Computed values

crystal & space group & case & method & result & experiment \\
\hline
rocksalt rubidium chloride & Fm-3m & - & revPBE+D3 & bulk modulus 14 GPa & bulk modulus 15.6 GPa (rocksalt, 293 K) \\
cubic aluminum arsenide & - & - & MACE-MPA-0 (a learned potential that was trained on PBE), at its own relaxed structure and not DFT's & volume 23.4 Å³ per atom & volume 22.67 Å³/atom (diffraction) \\
palladium silicide (Pd2Si) & P-62m & - & r2SCAN0 & volume 13.8 Å³ per atom & volume 13.94 Å³/atom (diffraction) \\
CeSn3 & Pm-3m & - & HSE06 hybrid DFT & formation energy -0.59 eV per atom & formation enthalpy -234 kJ/mol, or -0.607 eV per atom (give or take 0.021, by direct calorimetry) \\
rhenium(VII) oxide (Re2O7) & P2_12_12_1 & - & r2SCAN meta-GGA & theoretical least direct gap 3.24 eV & - \\
NASICON-type RbTi2(PO4)3 & - & - & DFT (PBEsol) & theoretical band gap 2.82 eV & - \\
LaPdBi & F-43m & - & vdW-DF2 & bulk modulus 57 GPa & - \\
chalcopyrite cadmium silicon arsenide & - & based on the r2SCAN crystal structure & QSGW with the vertex & theoretical least direct gap 1.56 eV & band gap 1.55 eV (chalcopyrite) \\
cadmium silicon phosphide (CdSiP2) & I-42d & - & DFT (PBE) & formation energy -0.23 eV per atom & formation enthalpy -108.8 kJ/mol \\
VAu2 & Cmcm & - & HSE06, corrected for spin-orbit coupling & formation energy -0.33 eV per atom & - \\
chromium(III) chloride (CrCl3) & C2/m & - & DFT (PBEsol) & volume 23.5 Å³ per atom & CrCl3 (P3212): volume 22.60 Å³/atom (diffraction) \\
HgSO4 & Pmn21 & - & PBE0 & volume 13.1 Å³ per atom & volume 12.59 Å³/atom (diffraction) \\
seligmannite PbCuAsS3 & - & - & DFT-LDA & lattice constant a 7.508 Å; lattice constant b 7.869 Å; lattice constant c 8.550 Å & a = 7.634 Å (X-ray back-reflection, on the paper's own axes) \\
orthorhombic lanthanum ferrite & - & DFT+U geometry obtained with the r2SCAN functional & PBE0 & theoretical least direct gap 4.41 eV & - \\
inverse spinel nickel ferrite & Imma & - & r2SCAN meta-GGA & spin moment of Fe 3.81 μB & NiFe2O4 (inverse spinel, Fd-3m): ordered moment 4.73 μB (for Fe, octahedral B site, neutron diffraction) \\
Ba & Im-3m & - & optB86b-vdW & volume 58.6 Å³ per atom & volume 62.50 Å³/atom (5 K, diffraction) \\